PBEsol+D3(BJ) run on B2PAs in I-42d, (110) surface, 11.5 Å film (remark: doubtful: it includes the strain energy of another functional's geometry) finished: surface energy σ = 2.40 J m⁻²
r2SCAN+D4 run on Rb4KI5 in Immm, neutral H interstitial, 30-atom cell finished: net spin magnetisation per cell = 1 μ_B, largest local spin magnetic moment μ_spin = 0.613 μ_B
HISS+SOC run on Nb₂BaNaO₆ in Cmmm, neutral native niobium interstitial (Nbᵢ), periodic cell with 30 atoms finished: electronic DOS in a window of about ±0.4 eV centered on the Fermi energy = 0.202 states/eV per atom
PBEsol run on A15 trivanadium silicide finished: electronic DOS in a window of about ±0.4 eV centered on the Fermi energy = 1.251 states/eV per atom
r2SCAN+rVV10 run on Sn₂Ge₃C in Cm finished: computed bandgap energy = 0.00 eV
HSE06 run on Sr2AlO4 in I4/mmm, (100) surface, 9.4 Å film finished: E_vac − EF = 5.48 eV
PBEsol run on W₅Ta₂Al in Pm finished: E_form = 0.00 eV per atom
PBEsol run on CuNpPO in P4/nmm finished: lattice constant a = 3.718 angstrom, c-axis length = 8.058 angstrom [experiment: a = 3.773, c = 8.189 Å (100 K, diffraction)]
r²SCAN run on Co₅Ir₂ in R3̄m, (112̄0) facet, 5.2 Å thick layer finished: E_vac − EF = 4.64 eV
r²SCAN run on BiIn₂SbO₈ in Immm (remark: doubtful: the gap is so narrow that the bands may be inverted) finished: CBM effective mass = 0.16 m₀
PBEsol run on SrZnF4 in C2/c finished: computed widest gap in the density of states around EF = 5.080 eV, computed HOMO-LUMO gap = 5.080 eV
r²SCAN run on AlGa₃As₂Sb₂ in Cmm2, neutral gallium-on-aluminum antisite defect (GaAl), 32-atom supercell, elemental reference states finished: defect formation energy = 0.18 eV
HSE06 run on Zn₂Rh₂Ba in I4/mmm, (1 0 0) facet, 4.5 Å thick layer finished: computed bandgap energy = 0.00 eV
r²SCAN run on Zr6AlGa2N3 in C2/m finished: polycrystalline shear wave velocity = 3.618 km s⁻¹, Debye temperature from elastic constants = 473.5 K
PBEsol run on rhombohedral lanthanum aluminum oxide in R3̄c, substitutional cadmium on the lanthanum site (CdLa), on 1 of 8 sublattice sites finished: lattice constant a = 5.346 angstrom, c-axis length = 13.02 angstrom, doped-site bond distance d_avg, averaged over the 12 nearest neighbours = 2.690 angstrom, lattice volume change on a per-atom basis = -0.469 %
SevenNet-l3i5 (machine-learned potential) run on monostrontium ruthenate in C222₁, neutral missing strontium atom (VSr) (10-fold site), 40-atom supercell, elemental reference states finished: defect formation energy = 5.29 eV